Calculated properties

rhombohedral AuAg₂Sn₂Sb in No. 166 was studied in r2SCAN+SOC, where its volume equals 23.7 A^3/atom.

tetragonal LaAg₅F₈ in No. 119 was studied in r2SCANh+SOC, where its volume equals 15.3 A^3/atom.

Within vdW-DF-cx+U, rhombohedral MgZn₃Te₄ in No. 160 is found to have a volume of 29.3 A^3/atom.

Within r2SCAN+rVV10, trigonal mercuric fluoride in No. 156 is found to have a volume of 13.8 A^3/atom. Experiment gives HgF2 (Fm-3m) a volume of 14.17 Å³/atom (diffraction).

cubic Y₂RhPd in No. 225 was studied in DFT-PBEsol, where its volume equals 20.1 A^3/atom.

TiNi4Pt in F-43m was studied in SevenNet-l3i5 (machine-learned potential), where its volume equals 12.1 A^3/atom.

SiS2 in P21/c was studied in r2SCAN+D3(BJ), where its volume equals 22.8 A^3/atom. In the lab, SiS2 (I-42d) shows a volume of 21.34 Å³/atom (diffraction).

Within mBEEF, ScInGa2N4 in P3m1 is found to have a volume of 13.2 A^3/atom.

Within hybrid DFT (HSE06), L12 FePd₃ in No. 221 (at p = 7.5 GPa) is found to have a volume of 13.9 A^3/atom.

Within MACE-MPA-0+D3(BJ) (machine-learned potential), monoclinic Ca₂Pb₃O₈ in No. 12 (at p = 15 GPa) is found to have a volume of 13.7 A^3/atom.

Within DFT (LDA), rhombohedral manganese disulfide in No. 166 (under biaxial strain of +3.6% in the (0001) plane) is found to have a volume of 18.0 A^3/atom. When unstrained MnS2 (Pa-3) is measured, the volume is 18.76 Å³/atom (diffraction).

Within r2SCAN+SOC, tetragonal ZnSnBi₂ in No. 122 (-0.75% strain applied along the [001] axis) is found to have a volume of 35.0 A^3/atom.